Computed values

At the HSE level, KClO$_{3}$ phase II (R3m) shows a computed energy band gap of 6.75 eV. In the lab, KClO3 (P21/m) shows a band gap of 8.0 eV (reflection and photoemission yield spectra). At the HSE level, FrAgO (I4/mmm) shows a computed lowest direct bandgap of 2.47 eV, a computed band gap including spin-orbit coupling of 2.44 eV and a computed E$_{g}$^dir (with SOC) of 2.44 eV. At the r²SCAN level, the 99Ru Mössbauer spectrum of Y11Ru4In9 (Cmmm) shows a chemical isomer shift of Ru relative to ruthenium metal of -0.15 mm/s, a ruthenium nuclear quadrupole coupling e²Qq of 0.48 mm/s, a main component V$_{zz}$ of the EFG tensor at Ru of 6.21 ×10²¹ V/m² and a ruthenium electric field gradient (EFG) asymmetry parameter of 0.63. At the r²SCAN level, Sc₆AlBi₂ (P-62m) shows a bare intraband plasma frequency ħω_p of 1.61 eV, a lowest unscreened intraband plasma energy over electric-field directions of 1.39 eV, a lowest plasmon energy ħω_pl of 13.67 eV, a solar absorptance α$_{s}$ (opaque) of 54 %, a VLT (10 nm film) of 36 % and a spectral width of the hyperbolic regime of 0.00 eV. At the r2SCAN+rVV10 level, AgAuTe$_{2}$ (Immm) shows an Ag 4d electron count per atom (filled states) of 9.8, an occupied Ag 4d band centre relative to E$_{F}$ of -4.86 eV, an Au 5d electron count per atom (filled states) of 9.6, an occupied Au 5d band centre relative to E$_{F}$ of -5.18 eV, a Te 5s electron count per atom (filled states) of 1.9 and an occupied Te 5s band centre relative to E$_{F}$ of -11.68 eV. According to r²SCAN, Zr$_{3}$RuRh$_{2}$Ga$_{3}$ (P$\bar{6}$2m) has a Zr 4d electron count per atom (filled states) of 2.9, an occupied Zr 4d band centre relative to E$_{F}$ of -2.45 eV, a Ru 4d electron count per atom (filled states) of 7.4, an occupied Ru 4d band centre relative to E$_{F}$ of -2.32 eV, a Rh 4d electron count per atom (filled states) of 8.3 and an occupied Rh 4d band centre relative to E$_{F}$ of -3.00 eV. According to r2SCAN+rVV10, C$_{12}$H$_{17}$NO$_{2}$S$_{4}$ (P$\bar{1}$) has a main component V$_{zz}$ of the EFG tensor at N of 8.85 ×10²¹ V/m², a nitrogen electric field gradient (EFG) asymmetry parameter of 0.65, a N quadrupolar coupling magnitude of 4.37 MHz and a highest ν$_{NQR}$(N) of 3.99 MHz. At the r²SCAN level, MgSn (Pmmn) shows an optical dielectric constant (real part, 633 nm) of -3.4 and an ε$_{2}$ at 633 nm of 44.